| Crystal | Space group | System | Theory | Remark | Result | experimental value |
|---|---|---|---|---|---|---|
| Ba2 Bi2 O5 | P2_1/c, #14 | +1.5% [010] uniaxial strain | DFT (PBEsol) | - | calculated smallest direct gap 1.978 eV | - |
| Co1 Ni3 | I4/mmm, #139 | - | r2SCAN meta-GGA | - | volume 11 Å³ per atom | - |
| Co1 Ni1 Pd1 Pt1 | P2/m, #10 | - | MACE-MPA-0 (machine-learned potential) | - | formation energy 0.0 eV per atom | - |
| Pt3Ni5 | P4/mmm | - | EAM (force field) | - | elastic constant C44 92.37 GPa; Poisson's ratio (Hill average) 0.366; longitudinal speed of sound in a polycrystal 4.231 km/s; transverse speed of sound in a polycrystal 1.947 km/s; elastic Debye temperature 285.0 K | - |
| O8 Si1 Y4 | C2/m, #12 | P = 3 GPa | DFT (PBEsol) | - | electron effective mass 0.57 electron masses | - |
| α-tetrathiafulvalene (C6H4S4) | P2_1/c, #14 | - | r2SCAN+D3(BJ) | doubtful | electron effective mass 1.32 electron masses | - |
| Cu1 Sb2 Sn1 | I-42d, #122 | P = 3 GPa | WC | - | density of states within about 0.2 eV of the Fermi level 0.494 states/eV per atom | - |
| Ag12 Cu1 Nb8 Ni3 | R-3m, #166 | - | PET-OMat-S (machine-learned potential) | - | formation energy 0.4 eV per atom | - |
| C4 Nb1 Ta3 | Fmm2, #42 | lattice parameters set to NbW3C4 values | r2SCAN+rVV10 | - | density of states within about 0.2 eV of the Fermi level 0.706 states/eV per atom | - |
| Y4CGe2 | I4/mmm | - | DFT (PBEsol) | - | density of states within about 0.2 eV of the Fermi level 0.145 states/eV per atom; shear modulus (Hill average) 53.46 GPa; Young's modulus (Hill average) 131.3 GPa; elastic constant C11 186.2 GPa; elastic constant C12 17.08 GPa; elastic constant C13 36.25 GPa | - |
| titanium(II) sulfide (TiS) | P6_3/mmc, #194 | - | HSE06 hybrid DFT | - | volume 14 Å³ per atom | volume 15.18 Å³/atom (diffraction) |
| H1 Li2 P1 S4 | P1, #1 | -2% [100] uniaxial strain | PET-MAD-S 1.6+D3(BJ) (machine-learned potential) | - | volume 18 Å³ per atom | - |
| Mg2BeS2Te | Cmc21 | - | DFT (PBEsol) | - | electron effective mass 0.23 electron masses | - |
| Al4 Ni3 Ru1 | P4/mmm, #123 | - | rVV10 | - | formation energy -0.7 eV per atom | - |
| Mo1 N5 Zr4 | R-3m, #166 | - | MACE-MPA-0 (machine-learned potential) | - | shear modulus (Hill average) 100.5 GPa; Young's modulus (Hill average) 264.4 GPa; elastic constant C11 375.5 GPa; elastic constant C12 170.7 GPa; elastic constant C13 184.1 GPa; elastic constant C33 319.1 GPa | - |
| hexagonal cadmium(II) sulfide | - | -0.5% [1-100] uniaxial strain | HSE06 hybrid DFT | - | volume 26 Å³ per atom | unstrained CdS (P63mc): volume 25.12 Å³/atom (diffraction) |